Computed values

| compound | space group | theory | elastic shear modulus [GPa] | Young's modulus E [GPa] | Poisson's coefficient ν | D_calc [g cm⁻³] | B [GPa] | universal anisotropy index A^U | observed |
|---|---|---|---|---|---|---|---|---|---|
| Cu2HgSiSeS3 | #8 | DFT (r2SCAN) | 28.9 | 76.9 | 0.33 | 5.51 | 76.0 | 0.84 | - |
| VCr3Ir4 | #139 | DFT (r2SCAN) | 136 | 344 | 0.26 | 14.8 | 239 | 0.73 | - |
| Sc2ZrInB | #123 | DFT (r2SCAN) | 77.4 | 182 | 0.18 | 5.04 | 94.5 | 0.09 | - |
| ZrVF6 | #225 | r²SCAN+U | 35.1 | 92.0 | 0.31 | 3.13 | 81.8 | 7.2 | - |
| NbWMo2 | P4/mmm | DFT (r2SCAN) | 117 | 305 | 0.31 | 12 | 261 | 0.31 | - |
| ZrPtCuSi2 | I-4m2 | DFT (r2SCAN) | 79.8 | 208 | 0.31 | 8.91 | 177 | 0.11 | - |
| YRh4CuGa2 | #123 | DFT (r2SCAN) | 67.6 | 180 | 0.33 | 9.93 | 177 | 0.07 | - |
| Ti3NbAl3 | P63/m | DFT (r2SCAN) | 72.7 | 184 | 0.27 | 4.61 | 131 | 0.03 | - |
| C14H10CdN6S2 | #2 | r²SCAN+rVV10 | 8.7 | 22.0 | 0.26 | 1.93 | 13.2 | 2.8 | - |
| PdTe2 | P-3m1 | r²SCAN+rVV10 | 26.6 | 70.0 | 0.32 | 8.18 | 60.4 | 0.97 | density = 8.33 g/cm³ (Cd(OH)2 (C6) type, single crystal, pycnometry), bulk modulus = 102 GPa (trigonal CdI2 type, high-pressure X-ray diffraction) |
| Li2U3O7(PO4)2 | I41/amd | DFT (r2SCAN) | 25.0 | 67.5 | 0.35 | 5.31 | 71.5 | 5.3 | - |
| GaVO4 | #82 | DFT (r2SCAN) | 9.9 | 22.0 | 0.11 | 2.63 | 8.0 | 2.6 | - |
| MgMn3TiO8 | #12 | r²SCAN+U | 58.9 | 149 | 0.26 | 3.98 | 93.3 | 2.7 | - |
| C9H4MnN2O4 | P21/c | r²SCAN+rVV10 | 12.9 | 34.4 | 0.33 | 2.17 | 24.1 | 6.7 | - |
| CsC2N2I3 | #59 | r²SCAN+rVV10 | 4.7 | 12.2 | 0.31 | 3.87 | 10.4 | 2.0 | - |
| YMgAuGa | #216 | DFT (r2SCAN) | 28.4 | 76.2 | 0.34 | 7.75 | 80.2 | 0.75 | - |
| SmPtGa | #62 | DFT (r2SCAN) | 30.6 | 84.3 | 0.38 | 11.4 | 114 | 0.97 | - |
| MgAg14Sn | P4/mmm | DFT (r2SCAN) | 27.6 | 75.7 | 0.37 | 9.70 | 96.3 | 1.6 | - |
| Y5Te4S | I4/mmm | r²SCAN+rVV10 | 33.8 | 86.6 | 0.28 | 5.97 | 64.4 | 1.4 | - |
| Sr2Pd6Sn | #12 | DFT (r2SCAN) | 32.5 | 87.7 | 0.35 | 8.54 | 96.4 | 0.34 | - |
| Ta3Nb4Pd | Pmmm | DFT (r2SCAN) | 55.2 | 151 | 0.37 | 12 | 193 | 0.03 | - |
| Ag6V2O5(AsO4)2 | C2/c | DFT (r2SCAN) | 17.7 | 49.4 | 0.40 | 6.05 | 75.9 | 1.4 | - |
| Ti4WBi2 | #140 | DFT (r2SCAN) | 46.8 | 117 | 0.25 | 8.93 | 76.9 | 0.15 | - |
| La3Pd4Ge4 | Immm | DFT (r2SCAN) | 31.7 | 86.2 | 0.36 | 7.99 | 98.0 | 0.16 | - |